Calculated properties

Compound; Space group; System; Method; Remark; Result; measured
CrRh8; I4/mmm, #139; -; DFT (PBEsol); -; formation enthalpy -0.07 eV per atom; -
BaSrCaPbSe4; P2/m; -; DFT (PBEsol); -; formation enthalpy -1.65 eV per atom; -
Mo4Cr3; I4/mmm, #139; Sb-on-Cr substitution (8-fold site), 1 of 15 replaced; HSE06 hybrid DFT; doubtful; substitution energy E_sub 0.10 eV; -
Rh3Al; Pmmn, #59; -; r2SCAN meta-GGA; -; theoretical bandgap 0.00 eV; -
Ca2N2I (010) surface; C2/c, #15; 8.1-Å-thick slab; r2SCAN meta-GGA; -; CBM depth below vacuum 2.44 eV; -
TiCrAs; P-62m, #189; neutral As-on-Ti antisite defect, 27-atom cell, μ_i = μ_i(pure element); SOGGA; doubtful: it includes the strain energy of another functional's geometry; formation energy E_f 3.35 eV; -
CuCNS; P6_3mc, #186; Ni-on-Cu substitution, 1 of 8 replaced; DFT (PBEsol); doubtful: the moment doesn't fit the electron count, so bands are partly filled on this k-mesh; "theoretical largest eigenvalue gap in the neighborhood of the Fermi level 1.490 eV; theoretical ε(lowest unoccupied) − ε(highest occupied) 0.000 eV"; undoped CuCNS (P63mc): band gap 3.6 eV
CaIrGaAl (11-20) surface; R3m, #160; 4.3-Å-thick slab; HSE06 hybrid DFT; -; density of states N(E) averaged over approximately E_F ± 0.2 eV 0.423 states/eV per atom; -
MnAg3Pt5; Imm2; -; DFT (PBEsol); -; "density of states N(E) averaged over approximately E_F ± 0.4 eV 0.810 states/eV per atom; electron spin polarization in an energy window around E_F 10.90 %; maximum local spin moment 3.772 μB; MnPt8–MnAg8 mixing energy (I4/mmm endmembers as reference) 35.02 meV/atom"; -
L12 Fe3Ge (111) surface; -; 8.3-Å-thick slab; DFT-LDA; doubtful: it includes the strain energy of another functional's geometry; surface energy σ 2.03 J/m2; -
MgSc2B6 (10-10) surface; P6/mmm, #191; 9.3-Å-thick slab; vdW-DF-cx; doubtful: it includes the strain energy of another functional's geometry; surface energy σ 3.21 J/m2; -
La2ZnIn (110) surface; P4/mmm, #123; 5.3-Å-thick slab; rev-vdW-DF2; doubtful: it includes the strain energy of another functional's geometry; surface energy σ 0.93 J/m2; -
MnPd4Pt; C2/m; -; DFT (PBEsol); not the ground state; total magnetic moment per atom 0.77 Bohr magnetons per atom; -
ScCuSnS3; P21/m; Hg substituting for Cu, 1 in 6; DFT-LDA; doubtful: it includes the strain energy of another functional's geometry; substitution energy E_sub 1.45 eV; -
IrZnGa; P-62m; -; PET-OMAD-S (machine-learned potential); without LO-TO splitting; highest optical phonon frequency at Γ 246 cm⁻¹; -
HfZr3O8; Pm, #6; -; rMS-RPBEl; -; electron band mass 1.08 m₀; -
Cd3ZnSe4; I-42m, #121; -; r2SCAN meta-GGA; -; volume 27.1 Å3/atom; -
Ca4Ag3Bi; R-3m, #166; neutral Bi-on-Ca antisite defect (next to 5 Ag, 3 Bi and 6 Ca), 32-atom host supercell; DFT (PBEsol); -; density of states N(E) averaged over approximately E_F ± 0.4 eV 0.492 states/eV per atom; -
TeAs2; P-3m1, #164; neutral As vacancy defect (site 1 of 3), 63-atom host supercell; r2SCAN0; -; maximum local spin moment 0.076 μB; -
LaYPdCu; F-43m, #216; -; DFT (PBEsol); -; density of states N(E) averaged over approximately E_F ± 0.4 eV 0.782 states/eV per atom; -
Ni4CuIn; F-43m; -; r2SCAN meta-GGA; "not the ground state; doubtful"; density of states N(E) averaged over approximately E_F ± 0.4 eV 0.939 states/eV per atom; -
NbW3Se8; Pmm2, #25; Cl-on-Se substitution (site 2 of 4), 1 of 16 replaced; r2SCAN+D3(BJ); -; substitution energy E_sub 0.49 eV; -
WCo2Pt (100) surface; I-4m2, #119; 5.5-Å-thick slab; HSE06 hybrid DFT; doubtful: it includes the strain energy of another functional's geometry; surface energy σ 2.54 J/m2; -
Ni2CuAl; I4/mmm; -; r2SCAN+rVV10; -; volume 11.2 Å3/atom; -